Calculated properties

GaHg2CsSe4 in I222, #23 / r2SCAN / mean electronic relative permittivity: 5.230 / long-wavelength refractive index (mean over directions): 2.287
Al3Ir3TiHf2Mg3 in Imm2, #44, +1.5% biaxial strain in (001), no Poisson relaxation / PBEsol (remark: doubtful) / mean electronic relative permittivity: 19.71 / long-wavelength refractive index (mean over directions): 4.440
Sr2K2AsP in P-4m2, #115 / PBEsol (remark: doubtful) / mean electronic relative permittivity: 5.793 / long-wavelength refractive index (mean over directions): 2.407
Ag2PbSiS2Se2 in C2 / PBEsol (remark: doubtful) / mean electronic relative permittivity: 10.35 / long-wavelength refractive index (mean over directions): 3.218
RbH2I in Pmmn, #59 / r2SCAN / mean electronic relative permittivity: 2.335 / long-wavelength refractive index (mean over directions): 1.528
RhLiSe2 in R3m, #160 / PBEsol (remark: doubtful) / mean electronic relative permittivity: 13.84 / long-wavelength refractive index (mean over directions): 3.720
PbSr2O4 in I4/mmm, #139 / AM05 / mean electronic relative permittivity: 4.510 / long-wavelength refractive index (mean over directions): 2.124 / birefringence (extraordinary less ordinary index): 0.005
PdK2H2 in I4/mmm, #139 / EV93 / mean electronic relative permittivity: 4.871 / long-wavelength refractive index (mean over directions): 2.207
Mg2ScNbO6 in Fm-3m / PBEsol (remark: doubtful) / mean electronic relative permittivity: 5.389 / long-wavelength refractive index (mean over directions): 2.321
LuTaO4 in I41/a / r2SCAN+D3(BJ) / mean electronic relative permittivity: 4.370 / long-wavelength refractive index (mean over directions): 2.090 / birefringence (extraordinary less ordinary index): -0.059; vs lab value: LuTaO4 (M'-type fergusonite, P2/a, P2/c): electronic permittivity 4.18 (ceramic, 300 K, infrared reflectivity fit)
BiGa2Rh4Ta4Sb in I-4, #82 / PBEsol (remark: doubtful) / mean electronic relative permittivity: 21.12 / long-wavelength refractive index (mean over directions): 4.596
CaGeF6 in R-3, #148 / r2SCAN / mean electronic relative permittivity: 1.971 / long-wavelength refractive index (mean over directions): 1.404 / birefringence (extraordinary less ordinary index): 0.007
ZrHfGe2O8 in I-4m2, #119 / r2SCAN / mean electronic relative permittivity: 4.081 / long-wavelength refractive index (mean over directions): 2.020 / birefringence (extraordinary less ordinary index): 0.098
BeK4As2 in R-3m, #166 / PBEsol (remark: doubtful) / mean electronic relative permittivity: 4.708 / long-wavelength refractive index (mean over directions): 2.170
GaAl3C2O2 in Fmm2, #42, uniaxial strain ∥ [010]: +0.8% / PBEsol (remark: doubtful) / mean electronic relative permittivity: 5.867 / long-wavelength refractive index (mean over directions): 2.422
HfTlS2Cl in P21/m, #11 / PBEsol (remark: doubtful) / mean electronic relative permittivity: 7.140 / long-wavelength refractive index (mean over directions): 2.672